First-principles data

At the PBEsol level, Sr₂Cr₃As₂O₂ (#119) (-3% (001) biaxial strain, out-of-plane dimension fixed) shows a lowest optical phonon at the zone centre (negative if imaginary) of -55.02 cm⁻¹.

According to r2SCAN, cobalt distannide (#140) (-1.2% [100] uniaxial strain) has a volume of 17.9 Å³ per atom. Experimentally, unstrained CoSn2 (I4/mcm) has a volume of 18.42 Å³/atom (diffraction).

According to rVV10, H₃F₂ (#1) (P = 3 GPa) (remark: without LO-TO splitting) has a highest zone-center phonon frequency of 4365 cm⁻¹.

According to M08-SO, Cs₂NaAlCl₆ (#225) has a calculated band gap of 8.11 eV.

According to HSE06, ScIn₃ (#139) (constrained to the YIn₃ lattice) has a calculated band gap of 0.00 eV.

According to HSE06, SrLaZn₃In (#156) (remark: without LO-TO splitting) has a highest zone-center phonon frequency of 171 cm⁻¹.

At the mBEEF level, TiIr₅P (#123) shows a density of states within about 0.2 eV of the Fermi level of 0.482 states/eV per atom.

According to vdW-DF-C09, MoV₃C₄ (#25) has a calculated band gap of 0.00 eV.

According to rVV10, InGa₇Se₆S₂ (#156) has a bulk modulus of 31 GPa.

According to HSE12+SOC, MgHfPd₂ (#225) has a volume of 17.0 Å³ per atom.

At the LAK level, BaPdGeSi2 (I4mm) shows a formation energy of -0.35 eV per atom.

At the HSE06 level, GdNiO3 (R-3c) shows a density of states within about 0.2 eV of the Fermi level of 0.087 states/eV per atom, a spin polarisation near the Fermi level of 100 % and a largest spin moment on one atom of 6.871 μB.